[PET-OMat-S+D3(BJ) (machine-learned potential)] wurtzite GaN, ε_biax = -1.5% in the (0001) plane: cell volume per atom = 11.2 Å3/atom [expt.: unstrained GaN (P63mc): volume 11.52 Å³/atom (diffraction)]
[BLYP] MoSeTe (Imm2, No. 44), 65% unlike-species pairs, Imm2 ordering: hole effective mass mh* harmonically averaged over directions = 1.360 mₑ
[DFT-PBEsol] InGa2AlSe6 (R3, No. 146), ε_biax = -0.8% in the (0001) plane: elastic strain energy = 1.379 meV/atom, average in-plane normal stress (+ tensile, − compressive) = -1.243 GPa
[PBE0@PBE] YAlGa2N4 (I-4, No. 82): computed smallest direct gap = 4.368 eV